With optB88-vdW+U, we obtain for ordered CrAl₀.₅Ga₀.₅S₃ in No. 8 a maximum spin magnetic moment on a single atom of 3.076 μ_B.
Calculations on ordered AlP₀.₅As₀.₅ in No. 115 (ε_biax = -3% in the (110) plane) with r2SCAN meta-GGA yield a strain energy per atom of 16.81 meV per atom and a mean biaxial stress (tension positive) of -4.281 GPa.
Calculations on Mg2Cd3S4Se in R3m with r2SCAN meta-GGA yield a hole conductivity effective mass (directional harmonic mean) of 0.499 m0.
Calculations on silicon monophosphide in No. 160 with HSE06+D3(BJ) yield a calculated band gap Eg of 0.81 eV. Experiment gives SiP (Cmc21) a band gap of 1.71 eV.
Calculations on Cd₂PtAg in No. 123 with WC (remark: without LO-TO splitting) yield a highest Γ-point phonon frequency of 174 cm-1.
With MACE-MPA-0 (machine-learned potential), we obtain for Ta₆O in No. 12 (pressure: 20 GPa) an atomic volume of 15.6 Å^3/atom.
With M06-2X, we obtain for BaGaInS₄ in No. 125 a calculated band gap Eg of 6.16 eV.
With GGA-PBEsol, we obtain for Ca₆CuAu₂Bi₃ in No. 71 an atomic volume of 26.0 Å^3/atom.
Calculations on Cu₃Al₃Se₄S₂ in No. 8 with r2SCAN meta-GGA yield a formation energy of -0.70 eV per atom.
With optB86b-vdW, we obtain for K2ScSbTe2S2 in P2/m a formation energy of -1.07 eV per atom.
With rev-vdW-DF2, we obtain for Sn₂PtS₄Se₂ in No. 12 (ε_biax = +1% in the (100) plane) (remark: doubtful: the gap is so narrow that the bands may be crossed or inverted) a calculated band gap Eg of 0.08 eV.
Calculations on MgBeGe₂P₄ in No. 82 (ε_biax = -1% in the (110) plane) with HSE06 hybrid DFT yield an atomic volume of 19.4 Å^3/atom.
With HSE06+D3(BJ), we obtain for As₄Se₅ in No. 11 a calculated band gap Eg of 1.68 eV.
Calculations on BaMgSn₂Te₄ in No. 10 with r2SCAN meta-GGA yield a calculated band gap Eg of 0.20 eV.
Calculations on CaSc2O4 in P21/m with r2SCAN meta-GGA (remark: doubtful) yield a hole conductivity effective mass (directional harmonic mean) of 1.312 m0.
With r2SCAN meta-GGA, we obtain for NbPtAl2 in P4/mmm a density ρ of 9.158 g/cm3, a mean NN distance of 2.699 Å, a lattice parameter a of 2.909 Å, a c of 7.328 Å and an average of the 8 shortest interatomic distances from the Pt site of 2.641 Å.
With r2SCAN meta-GGA, we obtain for ordered In₀.₅Al₀.₅P₀.₇₅As₀.₂₅ in No. 115 (remark: without LO-TO splitting) a highest Γ-point phonon frequency of 421 cm-1.
With r2SCAN meta-GGA, we obtain for ordered Ta₀.₅Nb₁.₅Ni in No. 38 (ε_biax = -1.6% in the (100) plane) a lattice parameter a of 3.657 Å, a b of 4.133 Å, a c of 12.13 Å, a density ρ of 10.45 g/cm3, a mean NN distance of 2.609 Å and a minimum first-shell distance around Ni of 2.599 Å.
Calculations on Cs₄H₄Se₃S in No. 8 with GGA-PBEsol yield a formation energy of -0.74 eV per atom.
Calculations on Pd₃AgCu₂ in No. 164 with EAM (force field) (remark: without LO-TO splitting) yield a highest Γ-point phonon frequency of 234 cm-1.
With rMS-RPBEl, we obtain for PbGe₃ in No. 122 a DOS within ~0.4 eV of EF of 0.097 states/eV per atom.
Calculations on CoZn in No. 221 with r2SCAN meta-GGA (remark: doubtful) yield a maximum spin magnetic moment on a single atom of 1.231 μ_B.
Calculations on scheelite-type yttrium vanadate with DFT-LDA yield an atomic volume of 11.3 Å^3/atom. As measured, YVO4 (I41/amd) has a volume of 13.28 Å³/atom (diffraction).
With HSE06 hybrid DFT, we obtain for dolomite-type SrMgC₂O₆ a calculated minimum direct band gap of 7.296 eV.